DFT results

Within DFT-HSE06, NaErP2S6 (P-1) (remark: 4f levels left out) is found to have a computed min. direct gap of 3.62 eV and a computed energy gap including spin-orbit interaction of 3.57 eV. As on Sn's site in Zn2SnSiAs4 (I-4) was studied in the study of a defect in HSE06 (with r2SCAN's lattice and size correction), where its HSE06 donor charge transition level below the conduction band minimum equals 0.53 eV, its defect acceptor ionization energy EA − EV calculated with HSE06 equals 1.24 eV and its distance of the deepest charge transition level from the closer band edge, calculated with HSE06 equals 0.53 eV. Co₂MnAl intermetallic (P4/mmm, #123) was studied in DFT-r2SCAN, where its compression modulus equals 171 GPa. CaMg₂₆Se₂₇ (calcium magnesium selenide) (Fm3̄m, #225) was studied in r2SCANh, where its heat of formation equals -1.5 eV/atom. LiInSi₂O₆ pyroxene (gap: HSE06, wavelength: 589, thickness: 500) was studied in r2SCAN with independent particles and HSE06's gap, at long wavelengths, where its long-wavelength refractive index (IPA) equals 1.66 and its long-wavelength birefringence in the independent-particle approximation equals 0.021. Within DFT-r2SCAN, the (111) surface of Fe₂Co₁₃ intermetallic (C2/m, #12) is found to have a workfunction of 4.0 eV. Within DFT-r2SCAN, the (202̄5) surface of Cu₆Ge (copper germanide) (R3̄m, #166) is found to have a specific surface energy of 1.5 J/m2. Within an optimally tuned hybrid (PBE-based), CaWN3 (C2/m) is found to have a tuned short-range exact-exchange mixing parameter of 14.6 % and a ⟨r²⟩ − ⟨r⟩² of the Wannier function used for tuning of 1.84 Å². ordered Hf₀.₅Zr₀.₅W₂ (F4̄3m, #216) was studied in DFT-r2SCAN, where its volumetric mass density equals 15.15 g cm⁻³, its decomposition energy ΔEd (compound minus competing phases) equals 0 meV atom⁻¹, its crystal binding energy relative to isolated atoms equals 7.47 eV/atom and its density of states at the Fermi level equals 0.37 per eV per atom. Sr3AlSb3 (Cmce) was studied in G0W0 with spin-orbit coupling, where its computed band-gap energy equals 1.2 eV. In experiments on it, the band gap is 0.7 eV. Within r2SCAN+rVV10, CsK₂Au₃Sb₂ (cesium potassium gold antimonide) (R3̄m, #166) is found to have a shear modulus μ of 13 GPa and an elastic modulus (E) of 32 GPa. NiIrSi (nickel iridium silicide) (Pnma, #62) was studied in OFR2, where its mean atomic volume equals 12 Å³/atom. Within DFT-r2SCAN, gamma-Ni₂Zn₁₁ is found to have a mean atomic volume of 13 Å³/atom. Experiment gives it a volume of 13.65 Å³/atom (diffraction). GeVTe₆ (C2, #5) was studied in DFT-r2SCAN, where its total magnetic moment per atom equals 0.0 μ_B/atom. Within r2SCAN, for its lowest face, Sr₂RhO₄ (strontium rhodium oxide) (I4₁/acd, #142) is found to have an E_surf of 0.67 J/m2 and an electron work function of 2.89 eV. Within r2SCAN+rVV10, YCoZn₁₁ intermetallic (C2/m, #12) is found to have a volumetric mass density of 7.60 g cm⁻³, a decomposition energy ΔEd (compound minus competing phases) of 32 meV atom⁻¹, a crystal binding energy relative to isolated atoms of 2.34 eV/atom and a density of states at the Fermi level of 0.36 per eV per atom.